Computed values

We ran DFT (PBEsol) on wurtzite OZn (P63mc, #186) (remark: doubtful) and found that its low-frequency dielectric constant is 10.6. In the lab, it shows a static permittivity of 9 (300 K, bulk material).
When matlockite ClFPb (-1.5% biaxial strain in the (001) plane) is calculated with DFT (PBE), the low-frequency dielectric constant is 45.7.
When MgZnO2 (P-4m2) (-1% biaxial strain in the (001) plane) is calculated with DFT-LDA, the low-frequency dielectric constant is 7.0.
When HfZrO4 (P-4m2) (-2.25% biaxial strain in the (001) plane, other dimensions held) is calculated with DFT (PBE), the low-frequency dielectric constant is 43.7. When Hf0.5Zr0.5O2 (alloy, Pca21) is measured, the static permittivity is 33.66 (at 100 kHz, 12 nm ALD ferroelectric film between TiN electrodes, annealed at 500 °C, from butterfly-shaped voltage sweep, capacitance-voltage).
When MgO4Se (Cmcm, #63) (on the lattice of MgSO4) is calculated with DFT (PBEsol), the low-frequency dielectric constant is 6.8.
We ran DFT-LDA on wurtzite AlP (P63mc) and found that its low-frequency dielectric constant is 10.6. Measurements on AlP (zincblende, F-43m) find a static permittivity of 9.8 (298 K).
When YbH2 (Pnma) (-2% uniaxial strain along [100]) is calculated with DFT (PBEsol), the low-frequency dielectric constant is 9.2.
We ran DFT (PBE) on rutile GeO2 (P42/mnm, #136) (+2% biaxial strain in the (100) plane, other dimensions held) (remark: doubtful) and found that its low-frequency dielectric constant is 17.6. As measured, unstrained GeO2 (P42/mnm) has a static permittivity of 14.5 (single crystal, in the basal plane, infrared reflectance).